HSE06 gives the (100) surface of SiSn in Pmna, No. 53 (4.2 Å film, hydrogen-capped) a calculated band gap of 2.29 eV.

LDA predicts that the (010) surface of Zn3CdS4 in Cm, No. 8 (7.7 Å film) has a calculated band gap of 2.22 eV. In experiments on Cd0.25Zn0.75S (alloy, P63mc), the band gap is 3.2 eV (film, optical absorption).

HSE06 gives the (010) surface of Al3ZnSr2 in Cm, No. 8 (4.7 Å film) a calculated band gap of 0.00 eV.

HSE06 gives Pb6Ba2Se5S3 in I4/mmm, No. 139 a calculated band gap of 1.41 eV.

HSE06 predicts that the (110) surface of Co2AlSi in Fm-3m (5.9 Å film) has a calculated band gap of 0.00 eV.

HSE06 gives the (010) surface of BiSc2SbO8 in Cmmm, No. 65 (3.5 Å film) a calculated band gap of 2.52 eV.

LDA predicts that HgAg2SiSeTe3 in Cm, No. 8 (remark: doubtful: the gap is so narrow that the bands may be crossed or inverted) has a calculated band gap of 0.04 eV.

PBEsol gives IrNdP in I41md, No. 109 a calculated band gap of 0.00 eV.

HSE06 predicts that the (010) surface of PtMo2Ti3 in Cmmm, No. 65 (19.9 Å film) has a calculated band gap of 0.00 eV.

r2SCAN-L predicts that Mg4IrPtAl2 in P-6m2 has a calculated band gap of 0.00 eV.

optB86b-vdW gives ZnSr2PAs in Cmc21, No. 36 a calculated band gap of 0.49 eV.

r2SCAN predicts that a (001)-oriented film of AuCsTe (about 14 Å thick, with Rb for the outermost Cs) has a calculated band gap of 1.57 eV.

HSE06 predicts that the (0001) surface of W5Nb2 in R-3m, No. 166 (6.4 Å film) has a calculated band gap of 0.00 eV.

rVV10 predicts that the (110) surface of NaSrAs in F-43m (15.1 Å film) has a calculated band gap of 0.71 eV.

HSE03 gives the (010) surface of NiPd5GeSi2 in Amm2, No. 38 (11.3 Å film) a calculated band gap of 0.00 eV.

PBEsol+D3(BJ) predicts that Hg2CdS3 in Cc, No. 9 has a calculated band gap of 0.00 eV.

HSE06 predicts that the (110) surface of AlZnY2 in P4/mmm, No. 123 (7.5 Å film) has a calculated band gap of 0.00 eV.

HSE06 predicts that the (001) surface of PdV in P4/nmm, No. 129 (5.9 Å film) has a calculated band gap of 0.00 eV.

HSE12 gives a (110) film of HfFeRhAl (about 9 Å thick, with Tl for the outermost Al) a calculated band gap of 0.00 eV.

PBEsol predicts that the (001) surface of AgBa4Ge in C2/c, No. 15 (12.3 Å film) has a calculated band gap of 0.00 eV.

HSE06 predicts that PtAu2 in P-3m1 has a calculated band gap of 0.00 eV.

r2SCAN+SOC predicts that Bi4Sc5Se in I4/mmm, No. 139 has a calculated band gap of 0.00 eV.

LDA predicts that the (110) surface of NiPdSb in F-43m, No. 216 (4.1 Å film) has a calculated band gap of 0.00 eV.

HSE06 predicts that the (110) surface of MgScIrNi in F-43m (8.8 Å film) has a calculated band gap of 0.00 eV.

vdW-DF-cx gives the (100) surface of CuBiO3 in Pnma (13.2 Å film) a calculated band gap of 0.00 eV.

HSE06+D3(BJ) predicts that Tl2SrO2 in R-3m, No. 166 has a calculated band gap of 2.41 eV.

r2SCAN predicts that the (110) surface of Ti6C3O2 in C2/m, No. 12 (8.7 Å film) has a calculated band gap of 0.00 eV.

HSE03 predicts that a (010)-oriented film of CuPdCa3 (about 8 Å thick (on the ordered crystal's own axes), with Ba for the outermost Ca) has a calculated band gap of 0.00 eV.

TM predicts that a (001)-oriented film of In2ZnSc (about 7 Å thick ({0001} on the underlying hexagonal axes), with Hg for the outermost In) has a calculated band gap of 0.00 eV.

HSE06 gives the (001) surface of AlSiP3 in Pnma, No. 62 (9.1 Å film) a calculated band gap of 0.83 eV.

PBEsol gives the (010) surface of Sn2VBaF8 in P-1, No. 2 (16.5 Å film) a calculated band gap of 0.00 eV.

TPSS predicts that the (010) surface of ZnInScSe3 in P21/m, No. 11 (7.8 Å film) has a calculated band gap of 1.41 eV.